First-principles data

Formula	Space group	Case	Functional	Remark	Result	experimental value
Ba2ZrSnO6	Fm-3m	-	mTASK	-	calculated bandgap 5.6 eV	BaZr0.5Sn0.5O3 (alloy, Pm-3m): band gap = 4.2 eV (UV-vis diffuse reflectance at room temperature)
HfIrIn	P-62m	(10-10) surface, 22.1 Å film	vdW-DF3-opt1	-	work function 4.4 eV	-
Cr2GaC	R3m	(11-20) facet, 5.6 Å thick layer	GGA-PBEsol	-	magnetic moment 0.5 Bohr magnetons per atom	-
TaPdCu4	F-43m	neutral Pd vacancy, 24-atom cell, from the pure elements	GGA-PBEsol	-	ΔEf 3.4 eV	-
Ta3Nb2Ge	Cmmm	-	r²SCAN	-	atomic volume 17 Å³/atom	-
Mg2OS	Pmmn	S-site P (PS), 1 of 8 replaced	HSE	-	ΔE_sub 3.3 eV	-
La2Pd6P	R-3m	-	MACE-MPA-0 (machine-learned potential)	-	lowest zone-centre optic mode frequency (negative when imaginary) 64.67 cm^-1	-
anatase HfO2	I41/amd	-	PET-MAD-S 1.6 (machine-learned potential)	-	atomic volume 14 Å³/atom	HfO2 (P21/c): volume = 11.53 Å³/atom (diffraction)
Pt4S4Se3Te	P3m1	Pt-site Cr (CrPt) (next to 6 Se), 1 of 12 replaced	LDA	-	average DOS within approximately ±0.4 eV of the Fermi level 0.248 states/eV per atom; spin polarization ratio near the Fermi energy 9.43 %; total magnetization of the cell 2.793 μ_B; largest atomic spin magnetic moment 2.986 μ_B	-
Np4SO3	Pm-3m	-	LDA+U	-	magnetic moment 2.1 Bohr magnetons per atom	-
Fe4AsP3Se4	P1	-	GGA-PBEsol	-	direction-averaged hole mass mh (harmonic mean) 1.072 m0; mixing energy relative to FePSe and FeAsSe in the P21/c structure 8.499 meV atom⁻¹	-
TaCo2Cu	P4/mmm	Zr substituting for Ta, 1 in 8	PET-OMat-S (machine-learned potential)	-	ΔE_sub -0.4 eV	-
Hf2InN	R-3m	As substituting for N, 1 in 7	HSE	-	average DOS within approximately ±0.4 eV of the Fermi level 0.315 states/eV per atom	-
ScAgP2O7	C2	-	TM	-	calculated largest gap near EF 2.964 eV; calculated HOMO-LUMO gap 2.964 eV	-
Rh4NiZnIn2	P4/mmm	Zn-site Hg (HgZn), 1 of 4 replaced	PBEsol+DMFT	-	maximum dynamically screened moment of a d shell in the paramagnetic state 0.783 μ_B; highest instantaneous on-site magnetic moment of the d electrons 1.154 μ_B	-
Y2Cu2GeSn	P3m1	-	MACE-MPA-0 (machine-learned potential)	-	lowest zone-centre optic mode frequency (negative when imaginary) 92.01 cm^-1	-
Hf2PdNi3Al2	P3m1	(11-20) facet, 6.1 Å thick layer	r²SCAN	-	surface formation energy 2.2 J/m^2	-
Ti2RuAu	P4/mmm	-	r²SCAN	-	formation energy from the elements -0.6 eV per atom	-
Mg2ZnSn5O8	Pmm2	In substituting for Mg (site 2 of 2), 1 in 4	vdW-DF2	doubtful	total magnetization of the cell 0.000 μ_B; largest atomic spin magnetic moment 0.000 μ_B	-
SnGe8Si3	Cm	neutral missing Ge atom (VGe) (site 6 of 8), 24 atoms per supercell, pure elements as reference	LDA	doubtful: it includes the strain energy of another functional's geometry	ΔEf 2.4 eV	-
TaW3S7Se	Pm	-	r2SCAN+D3(BJ)	-	lattice parameter a 5.589 Å; b-axis length 3.226 Å; c lattice constant 12.37 Å	-
In3Sn	I4/mmm	(100) facet, 4.7 Å thick layer	HISS	doubtful	average DOS within approximately ±0.2 eV of the Fermi level 0.422 states/eV per atom	-
FeIr2Ni	I-4m2	-	GGA-PBEsol	-	bulk modulus K 276 GPa	-
AsP	C2/m	sheet, 1 layer	GGA-PBEsol	-	electron affinity 4.1 eV	-